Calculated properties

PET-OMat-S (machine-learned potential) run on GeO6Si2 [C2, No. 5] finished: volume per atom = 13.6 Å^3/atom
LDA run on rock-salt argentous fluoride, -0.5% biaxial strain in the (110) plane finished: volume per atom = 13.9 Å^3/atom [measured: unstrained AgF (Fm-3m): volume 14.89 Å³/atom (diffraction)]